Calculated properties

When monoclinic silver(I) carbonate is calculated with r2SCAN shifted to the HSE06 gap, the static index of refraction (electronic only) is 2.01, the electronic contribution to the dielectric constant is 4.03, the n at 589 nm is 2.07, the optical birefringence (λ → ∞) is 0.169, the 589 nm birefringence is 0.193 and the absorption threshold for vertical transitions at α = 1 μm⁻¹ is 3.39 eV.

When triclinic K4(H3AsO4)(HSO4)2(SO4) in P-1, No. 2 is calculated with r2SCAN shifted to the HSE06 gap, the static index of refraction (electronic only) is 1.52, the electronic contribution to the dielectric constant is 2.30, the n at 589 nm is 1.53, the optical birefringence (λ → ∞) is 0.025, the 589 nm birefringence is 0.026 and the Abbe value is 81.

We ran r2SCAN+U+rVV10 shifted to the HSE06 gap on tetragonal Cs2CdCrBr6 in I4/mmm, No. 139 and found that its static index of refraction (electronic only) is 1.98, its electronic contribution to the dielectric constant is 3.92, its n at 589 nm is 2.38, its optical birefringence (λ → ∞) is 0.142, its 589 nm birefringence is 0.829 and its absorption threshold for vertical transitions at α = 1 μm⁻¹ is 2.04 eV.

We ran r2SCAN shifted to the HSE06 gap on monoclinic NaSr2IrO6 in P21/c, No. 14 and found that its static index of refraction (electronic only) is 3.26, its electronic contribution to the dielectric constant is 10.7, its n at 589 nm is 2.14, its optical birefringence (λ → ∞) is 0.932, its 589 nm birefringence is 1.376 and its absorption threshold for vertical transitions at α = 1 μm⁻¹ is 1.28 eV.

When spinel magnesium manganese(III) oxide in I41/amd, No. 141 is calculated with r2SCAN+U shifted to the HSE06 gap, the static index of refraction (electronic only) is 2.01, the electronic contribution to the dielectric constant is 4.05, the n at 589 nm is 2.08, the optical birefringence (λ → ∞) is 0.287, the 589 nm birefringence is 0.309 and the Abbe value is 20.

We ran r2SCAN+rVV10 shifted to the HSE06 gap on monoclinic C4H7O2N in P21, No. 4 and found that its static index of refraction (electronic only) is 1.59, its electronic contribution to the dielectric constant is 2.53, its n at 589 nm is 1.60, its optical birefringence (λ → ∞) is 0.103, its 589 nm birefringence is 0.109 and its Abbe value is 64.

When trigonal HgNpVI6 in P312, No. 149 is calculated with r2SCAN+U+rVV10 shifted to the HSE06 gap, the static index of refraction (electronic only) is 2.28, the electronic contribution to the dielectric constant is 5.22, the n at 589 nm is 2.18, the optical birefringence (λ → ∞) is 0.043, the 589 nm birefringence is 0.014 and the absorption threshold for vertical transitions at α = 1 μm⁻¹ is 1.35 eV.

We ran r2SCAN+rVV10 shifted to the HSE06 gap on monoclinic KN2SO2F5 in P21/m, No. 11 and found that its static index of refraction (electronic only) is 1.57, its electronic contribution to the dielectric constant is 2.47, its n at 589 nm is 1.59, its optical birefringence (λ → ∞) is 0.217, its 589 nm birefringence is 0.241 and its Abbe value is 41.

When lithium tungsten oxide-IV in C2/c, No. 15 is calculated with r2SCAN shifted to the HSE06 gap, the static index of refraction (electronic only) is 2.02, the electronic contribution to the dielectric constant is 4.08, the n at 589 nm is 2.07, the optical birefringence (λ → ∞) is 0.134, the 589 nm birefringence is 0.146 and the Abbe value is 30. Experiment gives Li2WO4 (R-3) a refractive index of 1.658 (powder, at 589 nm, in the basal plane, grain immersion).

We ran r2SCAN+rVV10 shifted to the HSE06 gap on Cs3CdBr5 in I4/mcm and found that its static index of refraction (electronic only) is 1.74, its electronic contribution to the dielectric constant is 3.01, its n at 589 nm is 1.77, its optical birefringence (λ → ∞) is 0.004, its 589 nm birefringence is 0.004 and its Abbe value is 33.

We ran r2SCAN+rVV10 shifted to the HSE06 gap on rhombohedral Cs4RbCuSb2 in R-3m, No. 166 and found that its static index of refraction (electronic only) is 2.57, its electronic contribution to the dielectric constant is 6.61, its n at 589 nm is 3.70, its optical birefringence (λ → ∞) is 0.267, its 589 nm birefringence is 1.062 and its absorption threshold for vertical transitions at α = 1 μm⁻¹ is 1.93 eV.

We ran r2SCAN shifted to the HSE06 gap + SOC on KBaPaO4 in I4mm and found that its static index of refraction (electronic only) is 1.84, its electronic contribution to the dielectric constant is 3.37, its n at 589 nm is 1.86, its optical birefringence (λ → ∞) is 0.066, its 589 nm birefringence is 0.068 and its Abbe value is 42.

We ran r2SCAN shifted to the HSE06 gap + SOC on tetragonal Sr8AuSb5 in I-4, No. 82 and found that its static index of refraction (electronic only) is 3.22, its electronic contribution to the dielectric constant is 10.4, its n at 589 nm is 3.35, its optical birefringence (λ → ∞) is 0.133, its 589 nm birefringence is 0.258 and its absorption threshold for vertical transitions at α = 1 μm⁻¹ is 1.08 eV.

We ran r2SCAN+U shifted to the HSE06 gap on monoclinic NaNi2(SeO4)2(OH)·H2O in Cm, No. 8 and found that its static index of refraction (electronic only) is 1.76, its electronic contribution to the dielectric constant is 3.09, its n at 589 nm is 1.78, its optical birefringence (λ → ∞) is 0.047, its 589 nm birefringence is 0.049 and its Abbe value is 46.

We ran r2SCAN shifted to the HSE06 gap on BaSrYNbO6 in F-43m and found that its static index of refraction (electronic only) is 2.02, its electronic contribution to the dielectric constant is 4.10, its n at 589 nm is 2.07, its Abbe value is 31, its absorption threshold for vertical transitions at α = 1 μm⁻¹ is 4.81 eV and its theoretical absorption onset relative to the band gap is 0.30 eV.

We ran r2SCAN+U+rVV10 shifted to the HSE06 gap on Pb2MnBr6 in C2/m and found that its static index of refraction (electronic only) is 2.22, its electronic contribution to the dielectric constant is 4.92, its n at 589 nm is 2.32, its optical birefringence (λ → ∞) is 0.030, its 589 nm birefringence is 0.034 and its Abbe value is 17.

When tetragonal NaLi2NpS4 in I-4m2, No. 119 is calculated with r2SCAN shifted to the HSE06 gap, the static index of refraction (electronic only) is 2.66, the electronic contribution to the dielectric constant is 7.10, the n at 589 nm is 3.15, the optical birefringence (λ → ∞) is 0.318, the 589 nm birefringence is 0.631 and the absorption threshold for vertical transitions at α = 1 μm⁻¹ is 1.68 eV.

When ScSiTe3 in P-31m is calculated with r2SCAN+rVV10 shifted to the HSE06 gap, the static index of refraction (electronic only) is 3.03, the electronic contribution to the dielectric constant is 9.16, the n at 589 nm is 3.73, the optical birefringence (λ → ∞) is 0.383, the 589 nm birefringence is 0.726 and the absorption threshold for vertical transitions at α = 1 μm⁻¹ is 1.80 eV.

When monoclinic TlIF4 in C2/c, No. 15 is calculated with r2SCAN shifted to the HSE06 gap, the static index of refraction (electronic only) is 1.73, the electronic contribution to the dielectric constant is 2.99, the n at 589 nm is 1.77, the optical birefringence (λ → ∞) is 0.152, the 589 nm birefringence is 0.165 and the Abbe value is 26.

When rhombohedral Cs2RbMg3H9 in R-3m, No. 166 is calculated with r2SCAN shifted to the HSE06 gap, the static index of refraction (electronic only) is 1.79, the electronic contribution to the dielectric constant is 3.21, the n at 589 nm is 1.84, the optical birefringence (λ → ∞) is 0.005, the 589 nm birefringence is 0.006 and the Abbe value is 24.

When triclinic C24H18Cl4Mn2N12 in P-1, No. 2 is calculated with r2SCAN+rVV10 shifted to the HSE06 gap, the static index of refraction (electronic only) is 1.80, the electronic contribution to the dielectric constant is 3.24, the n at 589 nm is 1.87, the optical birefringence (λ → ∞) is 0.223, the 589 nm birefringence is 0.245 and the absorption threshold for vertical transitions at α = 1 μm⁻¹ is 2.49 eV.

We ran r2SCAN+rVV10 shifted to the HSE06 gap on monoclinic ordered Cs0.4Rb0.6Br in C2/m, No. 12 and found that its static index of refraction (electronic only) is 1.61, its electronic contribution to the dielectric constant is 2.58, its n at 589 nm is 1.63, its optical birefringence (λ → ∞) is 0.010, its 589 nm birefringence is 0.010 and its Abbe value is 37.

We ran r2SCAN+rVV10 shifted to the HSE06 gap on monoclinic C2H6N4O in P21/c, No. 14 and found that its static index of refraction (electronic only) is 1.67, its electronic contribution to the dielectric constant is 2.80, its n at 589 nm is 1.70, its optical birefringence (λ → ∞) is 0.309, its 589 nm birefringence is 0.331 and its Abbe value is 38.

When triclinic (NH4)2(N2H6)(SO4)2 in P-1, No. 2 is calculated with r2SCAN+rVV10 shifted to the HSE06 gap, the static index of refraction (electronic only) is 1.57, the electronic contribution to the dielectric constant is 2.47, the n at 589 nm is 1.58, the optical birefringence (λ → ∞) is 0.030, the 589 nm birefringence is 0.031 and the Abbe value is 86.